Computed values

[DFT-HSE06] Ga₂Al₂P₃As (space group #1): calculated widest band gap in the vicinity of the Fermi level = 2.077 eV, calculated energy gap between occupied and unoccupied states = 2.077 eV
[GAM] Mn₅NiS₈ (space group #119), point defect Co_Mn (6-fold site), 1 in 10 (remark: doubtful: it includes the strain energy of another functional's geometry): energy of substitution = 0.89 eV
[PET-MAD-S 1.6 (machine-learned potential)] La₄BiAsSe₂ (space group #10), neutral point defect Asᵢ, 32-atom cell, from the pure elements: formation energy = 1.68 eV
[HSE12] super-Cmcm InSb, point defect Hf_In (site 1 of 2), 1 in 12: DOS near EF (about ±0.4 eV) = 0.286 states/eV per atom
[PET-OMAD-S (machine-learned potential)] (112̄0)-oriented La₂AuZnSi₂ surface (space group #187), 4.3 Å film: surface energy σ = 1.14 J/m^2
[r²SCAN+rVV10] CdHg₄Zn₃Te₈ (space group #8), point defect Au_Hg (site 1 of 4), 1 in 12 (remark: doubtful: it includes the strain energy of another functional's geometry): energy of substitution = 0.64 eV
[DFT-HSE06] Ta₂Nb₅MoAsP₇ (space group #8), middle pair: calculated energy gap between occupied and unoccupied states = 0.000 eV
[r²SCAN+SOC] HfRh2Zn (space group Fm-3m), neutral Zn vacancy, 32-atom cell, from the pure elements (remark: doubtful: it includes the strain energy of another functional's geometry): formation energy = 2.51 eV
[DFT (LDA)] Hf2MnO3 (space group P-62c): magnetic moment = 0.54 μB/atom
[DFT-HSE06] (100)-oriented ordered GaP₀.₄Sb₀.₆ surface (space group #44), 4.1 Å film: calculated minimum direct band gap = 2.088 eV [experiment: GaP0.4Sb0.6 (alloy, zinc blende, F-43m): band gap 1.04 eV (film, 300 K, spectroscopic ellipsometry)]
[PBEsol+DMFT] Pd₆SnBi₂ (space group #8): max. long-lived d moment (PM state) = 0.013 μ_B, largest instantaneous d-electron local moment = 0.692 μ_B
[DFT-HSE06] (101̄0)-oriented ZrNi₃Ge₂ surface (space group #194), 10.3 Å film (remark: doubtful: it includes the strain energy of another functional's geometry): surface energy σ = 2.03 J/m^2
[DFT-PBEsol] (100)-oriented HfNiGe₂ surface (space group #31), 3.9 Å film: surface energy σ = 1.37 J/m^2
[rVV10] H₃OBr (space group #160), isolated sheet, 2 layers (remark: doubtful): CBM depth below vacuum = 3.35 eV
[optB88-vdW] MoReSn₂S₈ (space group #1), point defect In_Sn (site 1 of 2), 1 in 6: DOS near EF (about ±0.4 eV) = 0.394 states/eV per atom
[DFT-r2SCAN] (100)-oriented ZrIr₂In surface (space group #139), 6.4 Å film: surface energy σ = 2.06 J/m^2
[MACE-MPA-0 (machine-learned potential)] Nb₆Ta₃Mo₂Ti (space group #71): ΔHf = -0.02 eV/atom
[DFT-HSE06] MgAs2P2 (space group P21/c): median energy of optical excitations = 5.096 eV, formation energy referenced to the P21/c phases of MgP₄ and MgAs₄ = 35.02 meV/atom
[PET-OMat-S (machine-learned potential)] Pt3AgCu8 (space group C2/m): B0 = 162 GPa
[DFT-HSE06] CuAl2-type Ta₂Ni: DOS near EF (about ±0.4 eV) = 0.677 states/eV per atom
[DFT-r2SCAN] CsMgKTe2 (space group C2/m) (remark: doubtful): hole effective mass (harmonic mean over directions) = 1.361 m0
[vdW-DF3-opt2] V₃Te₂ (space group #69): calculated electronic band gap = 0.00 eV
[DFT-r2SCAN] BaPdAgZn, (11-20) film, about 9 Å thick, with Au for the outermost Ag: calculated electronic band gap = 0.00 eV
[DFT-PBEsol] Cu₂HgGeSe₂Te₂ (space group #42): ΔHf = -0.14 eV/atom
[DFT-r2SCAN] (110)-oriented Nb₅Mo₄Al surface (space group #123), 6.9 Å film: avg. NN distance rNN = 2.714 Å, film thickness t from the outermost nuclear positions = 5.067 Å, minimum interatomic distance = 2.678 Å
[DFT (LDA)] CuAu₃Ag₂In₄Sn₂ (space group #42): ΔHf = -0.11 eV/atom
[AM05] ordered HgSe₀.₇₅Te₀.₂₅ (space group #31), neutral point defect Se_Te, 32-atom cell, from the pure elements (remark: doubtful: it includes the strain energy of another functional's geometry): formation energy = -0.05 eV
[r²SCAN+SOC] Ru4PdSi5 (space group P4/mmm), (110) surface, 6.2 Å film: DOS near EF (about ±0.2 eV) = 0.479 states/eV per atom
[DFT-HSE06] LiCu₂AgCl₄ (space group #82): hole effective mass (harmonic mean over directions) = 2.432 m0, median energy of optical excitations = 10.18 eV, formation energy referenced to the I4̄2m phases of LiAg₃Cl₄ and LiCu₃Cl₄ = 4.127 meV/atom
[DFT-r2SCAN] ordered Mg₀.₅Zn₀.₅Se (space group #26), point defect P_Se (site 2 of 2), 1 in 16: cell length a = 4.046 Å, length of lattice vector b = 7.171 Å, c-axis length = 6.732 Å, mean distance between the dopant and its 4 nearest neighbours = 2.458 Å, change in average atomic volume = -0.426 %
[r²SCAN+D3(BJ)] Bi₃Te₄ (space group #12): density = 7.833 g cm⁻³, avg. NN distance rNN = 3.095 Å, mean nearest-neighbour (NN) distance of tellurium for a coordination number of 3 = 3.116 Å
[DFT-r2SCAN] TaWMoP₃ (space group #187), vanadium at the Mo position, 1 in 6: DOS near EF (about ±0.4 eV) = 0.413 states/eV per atom